1. zinc-blende ZnSe (F-43m): BLYP formation energy per atom -0.77 eV per atom [observed: formation enthalpy = -163 kJ/mol, or -0.8447 eV/atom (298 K)]
2. antifluorite Na2Te: MS2 lattice parameter a 7.250 Å [observed: a = 7.329 Å (antifluorite)]
3. layered Cs3Sb2I9: rev-vdW-DF2 lattice parameter a 8.397 Å, c 10.382 Å [observed: a = 8.407, c = 10.399 Å (layered polymorph, 300 K, powder XRD)]
4. SmAlO3 perovskite: BLYP formation energy per atom -3.38 eV per atom [observed: formation enthalpy = -1790 kJ/mol (perovskite, 298 K)]